{"compound": "Co2YLuC2 (1 1 1) surface", "space_group": "P4_2/mcm", "method": "r2SCAN", "surface energy [J m-2]": 1.89}
{"compound": "AlCaGe3", "space_group": "P-3m1", "method": "r2SCAN", "volume [A^3/atom]": 22.5}
{"compound": "hexagonal lithium iodide", "method": "AFQMC on cohesion (with the RPA's size correction)", "AFQMC atomization energy per atom [eV per atom]": 2.95, "fraction of the cohesive energy due to electron correlation [%]": 28, "expt.": "LiI (Fm-3m): cohesive energy 529 kJ/mol, or 2.74 eV per atom (heats of formation)"}
{"compound": "Ca3Si4", "space_group": "P6_3/m", "method": "HSE06", "calculated band gap [eV]": 0.72, "expt.": "Ca3Si4 (P63/m): band gap 0.63 eV (indirect; film composition close to Ca3Si4)"}
{"compound": "GaTaO2", "space_group": "P-6m2", "method": "r2SCAN", "calculated band gap [eV]": 0.00}
{"compound": "TaMn2Ba4SbO11F", "space_group": "Cmc2_1", "method": "r2SCAN", "crystal density [g/cm³]": 6.71, "E_compound − E_competing phases [meV/atom]": 43, "atomization energy per atom [eV per atom]": 5.65}
{"compound": "GaCsTe2", "space_group": "C2/c", "method": "r2SCAN", "calculated band gap [eV]": 1.76}
{"compound": "Zr3O", "space_group": "Cccm", "method": "r2SCAN", "volume [A^3/atom]": 17.9, "expt.": "Zr3O (R-3c): volume 17.83 Å³/atom (diffraction)"}
{"compound": "vanadium dioxide fluoride (VO2F)", "space_group": "Cc", "method": "the RPA on formation and cohesion (on r2SCAN's orbitals)", "ΔE_f^RPA [eV per atom]": -2.42}
{"compound": "YFe2Ge2", "space_group": "I4/mmm", "method": "r2SCAN", "crystal density [g/cm³]": 6.87, "E_compound − E_competing phases [meV/atom]": -27, "atomization energy per atom [eV per atom]": 4.72, "electronic DOS g(E_F) [per eV per atom]": 0.32}
{"compound": "CoCrP", "space_group": "Pnma", "system": "double counting: fixed, kelvin: 600", "method": "PBEsol+DMFT at 600 K with a fixed double counting, paramagnetic", "band gap of the paramagnetic state from DMFT [eV]": 0.0, "largest screened local moment along one axis from paramagnetic DMFT [μ_B]": 2.20, "largest unscreened (instantaneous) local moment along one axis within DMFT [μ_B]": 2.86}
{"compound": "Co2MnB2 (0 4 1) surface", "space_group": "Cmmm", "method": "r2SCAN", "surface energy [J m-2]": 1.88}
{"compound": "RuMnAs", "space_group": "Pnma", "method": "r2SCAN", "crystal density [g/cm³]": 8.52, "atomization energy per atom [eV per atom]": 4.50, "electronic DOS g(E_F) [per eV per atom]": 0.12}
{"compound": "Cr2SnBi4", "space_group": "P3m1", "method": "r2SCAN+rVV10", "max. atomic moment [μ_B]": 3.41, "J_s [T]": 0.00, "absolute DOS spin polarization at E_F [%]": 9, "min(E_non-FM) − E_FM [meV per magnetic atom]": -245}
{"compound": "Os2Mn3Ba5O15", "space_group": "R-3m", "method": "r2SCAN+U", "compression modulus [GPa]": 114}
{"compound": "NaV4O8", "space_group": "I-4", "method": "r2SCAN+U", "calculated band gap [eV]": 0.20}
{"compound": "Li3Be2PO4F4", "space_group": "I-4", "system": "no spin", "method": "r2SCAN", "crystal density [g/cm³]": 2.46, "atomization energy per atom [eV per atom]": 5.18}
{"compound": "BiI2F", "space_group": "P-3m1", "method": "r2SCAN+rVV10", "G [GPa]": 18, "elastic modulus (E) [GPa]": 47}
{"compound": "TiAsO3", "space_group": "Fmm2", "method": "r2SCAN+U+rVV10", "volume [A^3/atom]": 12.4}
{"compound": "TiC10", "space_group": "Cmmm", "method": "r2SCAN", "volume [A^3/atom]": 8.9}
{"compound": "Ni2TaSi", "space_group": "I4/mmm", "method": "r2SCAN", "volume [A^3/atom]": 12.6}
{"compound": "Na(H2S)(SeH)", "space_group": "C2/m", "system": "(110) surface", "method": "r2SCAN+rVV10", "surface energy [J m-2]": 0.12}
{"compound": "Th3PtH4O4", "space_group": "P4/mmm", "method": "r2SCAN", "remark": "the magnetic order is undecided", "max. atomic moment [μ_B]": 0.12, "J_s [T]": 0.07, "absolute DOS spin polarization at E_F [%]": 46}
{"compound": "Sn5Co4", "space_group": "Fmmm", "method": "r2SCAN", "formation energy from the elements [eV per atom]": 0.09}